Calculations on zircon-type ThGeO4 with PBEsol yield a mean high-frequency relative permittivity of 4.042, a zero-frequency electronic refractive index (directional average) of 2.011 and an optical birefringence (extraordinary minus ordinary) of 0.083. Experiment gives ThGeO4 (I41/amd) a refractive index of 1.954 (at 589 nm, along c, polarizing microscope).
Calculations on an ultrathin sheet of GaScS3 (P3m1) (1 layer) with PBE yield a calculated bandgap of 1.08 eV.
With r²SCAN, we obtain for ordered CdS0.25Te0.75 (Pmm2) a highest zone-center phonon frequency of the computed cell of 253.3 1/cm.
Calculations on a (100)-cut slab of RuP (about 8 Å thick, with As for the outermost P) with PBEsol yield an electronic DOS in a window of about ±0.2 eV centered on the Fermi energy of 0.798 states/eV per atom.